- monoclinic HfTlKO3 in P21/m: DFT-HSE06 net magnetization 0.00 μ_B/atom
- monoclinic GaCaO2Cl in C2/m: DFT-r2SCAN formation enthalpy -2.56 eV per atom
- tetragonal FeCuYBaO5 in P4mm: r2SCAN+U maximum local magnetic moment 3.71 μB, μ0M 0.00 T, min(E_non-FM) − EFM -122 meV per magnetic atom
- LaOsAs2 in Pmma: DFT-r2SCAN volume 21.8 Å³/atom
- orthorhombic PdNi2P in Cmcm: DFT-r2SCAN net magnetization 0.00 μ_B/atom
- TlSbP2Se6 in P-31c: DFT-HSE06 computed minimum direct energy gap 1.59 eV; vs observed: TlSbP2Se6 (P21): band gap = 1.68 eV (powder, diffuse reflectance)
- hexagonal NH4CoCl3 in P63: r2SCAN+rVV10 ρ 2.50 g cm⁻³, cohesion energy 3.38 eV per atom
- ZnIn2Se4 in I-4: DFT-r2SCAN high-frequency dielectric constant ε∞ (r2SCAN) 6.88; vs observed: ZnIn2Se4 (I-4): electronic permittivity = 6.84 (film, nanostructure, transmittance and reflectance)